Calculated properties

1. ordered ZnSe₀.₇₅S₀.₂₅ (space group #215): B1WC (remark: doubtful: it includes the strain energy of another functional's geometry) energy of mixing from ZnS and ZnSe in the F-43m structure 7.105 meV/atom
2. Al₂BRh₆ (space group #225): WC density of states within about 0.2 eV of the Fermi level 0.735 states/eV per atom
3. Mg₃Mn₃Se₄Te₂ (space group #156), +3% (0001) biaxial strain: hybrid DFT (HSE06) (remark: not the ground state) lattice constant a 4.446 Å, lattice constant c 20.68 Å, density 3.794 g/cm³, mean distance to the nearest neighbour 2.617 Å, shortest distance from Se to its first shell of neighbours 2.563 Å, longest distance from Se to its first shell of neighbours 2.663 Å
4. Bi₂CdSi (space group #122), under uniaxial strain of +1% in the [100] direction: DFT-LDA lowest optical phonon at the zone centre (negative if imaginary) 18.37 cm⁻¹
5. ordered Al₀.₅Ga₀.₅P₀.₅As₀.₂₅Sb₀.₂₅ (space group #25): DFT (PBEsol) formation energy -0.33 eV/atom
6. Na₂SbSe₄Tl (space group #121): hybrid DFT (HSE06) computed band gap 2.60 eV
7. MgCN2 (space group R-3m), +1% uniaxial strain along [0001], other dimensions held: hybrid DFT (HSE06) mean distance to the nearest neighbour 1.470 Å, shortest distance from C to its first shell of neighbours 1.223 Å, longest distance from C to its first shell of neighbours 1.223 Å
8. Ga₃IrLa (space group #107): mBEEF formation energy -0.76 eV/atom
9. Nb3Mo3IrAl (space group R3): DFT (PBEsol) (remark: doubtful) resistivity from phonons at 300 K (in the basal plane) 231.2 μΩ cm, resistivity from phonons at 300 K (along c) 213.6 μΩ cm, electron-phonon coupling constant λ 1.985, electrons' mean free path at 300 K 0.769 nm
10. Be2Zn3Se4Te (space group R3m), -3% biaxial strain in the (11-20) plane, other dimensions held: hybrid DFT (HSE06) (remark: without LO-TO splitting) highest zone-center phonon 586 cm-1
11. FrK₂O₄Ta (space group #121): DFT (PBEsol) hole mass (harmonic mean over directions) 2.558 m_e, shear modulus (Hill average) 10.61 GPa, Young's modulus (Hill average) 28.68 GPa, elastic constant C11 67.59 GPa, elastic constant C12 18.48 GPa
12. chalcopyrite ZnSnAs2 (space group I-42d), at 2 GPa: hybrid DFT (HSE06) computed band gap 0.83 eV [experimental value: ZnSnAs2 (I-42d) at ambient pressure: band gap 0.7 eV (polycrystal, thermal gap from Arrhenius slope of high-temperature conductivity)]
13. Ti3NbNi2 (space group P4/mmm): HSEsol computed band gap 0.00 eV
14. NbRhSn half-Heusler, under uniaxial strain of -0.75% in the [111] direction: DFT (PBEsol) energy relative to the unstrained cell 0.680 meV/atom, uniaxial stress, positive in tension -1.446 GPa
15. CSi₃ (space group #10): DFT-LDA density of states within about 0.2 eV of the Fermi level 0.185 states/eV per atom
16. In₂O₆SiZn (space group #146): DFT (PBEsol) volume 10.6 Å³/atom